At the r²SCAN+rVV10 level, monoclinic ZrSnGeSi3N8 (Pm) shows an atomic volume of 12.3 Å³ per atom. At the SCAN level, tetragonal MgCdGe2As4 (I-4) shows an atomic volume of 24.8 Å³ per atom. According to PBE+D3(BJ), rhombohedral InGaAl2P4 (R3m) has an atomic volume of 21.6 Å³ per atom. At the rigid-ion Morse (force field) level, ZrSiO4 (F-43m) shows an atomic volume of 24.4 Å³ per atom. In the lab, ZrSiO4 (I41/amd) shows a volume of 10.88 Å³/atom (diffraction). At the PET-OMat-S (machine-learned potential) level, CsGa3 (I-4m2) shows an atomic volume of 27.2 Å³ per atom. In the lab, it shows a volume of 26.96 Å³/atom (diffraction). According to rev-vdW-DF2, PtNiS2 (R3m) has an atomic volume of 16.3 Å³ per atom. According to SevenNet-0 (machine-learned potential), TiO2(B) (C2/m) has an atomic volume of 12.2 Å³ per atom. As measured, TiO2 (P42/mnm) has a volume of 10.41 Å³/atom (diffraction). At the PET-OMat-S (machine-learned potential) level, orthorhombic CrFeB2 (Pmc2_1) shows an atomic volume of 8.2 Å³ per atom. According to r2SCAN meta-GGA, scheelite-type NaO4I (I4_1/a) has an atomic volume of 13.8 Å³ per atom. In experiments on it, the volume is 14.18 Å³/atom (diffraction). According to MACE-MPA-0 (machine-learned potential), rhombohedral ordered SnS1.25Se0.75 (R3m) has an atomic volume of 25.4 Å³ per atom. According to DFT (PBEsol), orthorhombic CsRbSnIBr5 (Imm2) has an atomic volume of 35.9 Å³ per atom. At the PET-MAD-S 1.6 (machine-learned potential) level, WMoO6 (Pmm2) shows an atomic volume of 14.1 Å³ per atom.